We ran GGA-PBEsol on tetragonal TaNbN in P4/nmm and found that its elastic constant C33 is 430.5 GPa, its elastic constant C44 is 95.64 GPa, its Drude plasma energy (mean over directions) is 5.369 eV, its Drude plasma energy (in the basal plane) is 6.245 eV, its Drude plasma energy (along c) is 2.912 eV and its resistivity times mean free path, ρλ (mean over directions) is 9.204 10⁻¹⁶ Ω m².
When orthorhombic GeF₂ in P2₁2₁2₁ is calculated with rev-vdW-DF2, the volume is 15.8 Å³ per atom. Measurements on it find a volume of 16.73 Å³/atom (diffraction).
When orthorhombic PbBr₂ is calculated with WC, the volume is 29.9 Å³ per atom. When PbBr2 (Pnma) is measured, the volume is 30.32 Å³/atom (diffraction).
When rhombohedral WS₂ in R3m is calculated with PBE+D3(BJ), the density is 7.912 g/cm³, the mean distance to the nearest neighbour is 2.408 Å, the lattice constant a is 3.156 Å, the lattice constant c is 18.10 Å and the shortest distance from W to another atom is 2.407 Å. Experimentally, WS2 (R3m) has a density of 7.73 g/cm³ (3R) and a = 3.149, c = 18.434 Å (3R).
When trigonal Ag₂Ga₂SSe₃ in P3m1 is calculated with r²SCAN+rVV10, the density of states within about 0.2 eV of the Fermi level is 0.392 states/eV per atom.
When monoclinic Sn₂Si₃ in Cm (+2% biaxial strain in the (001) plane, other dimensions held) is calculated with SevenNet-0 (machine-learned potential), the lowest optical phonon at the zone centre (negative if imaginary) is 53.74 cm⁻¹.
When NbCu in Pm-3m is calculated with GGA-PBEsol, the mean Fermi velocity is 4.198 10⁵ m/s.
When trigonal Cd₃Be₃S₅Se in P3m1 is calculated with r²SCAN, the hole mass (harmonic mean over directions) is 0.616 m_e.
We ran r²SCAN on MnFe3 in Pm-3m and found that its volume is 12.8 Å³ per atom.
When rhombohedral InAlO₃ in R3c is calculated with GGA-PBE (remark: without LO-TO splitting), the highest zone-center phonon frequency is 656 cm⁻¹.
When monoclinic Ge₃Si in C2/m (-1.6% biaxial strain in the (100) plane) is calculated with GGA-PBEsol, the computed band gap is 0.15 eV.
When hexagonal SbNbSe₂Te₂ in P6̄m2 is calculated with PBE+D3(BJ), the formation energy is -0.34 eV per atom.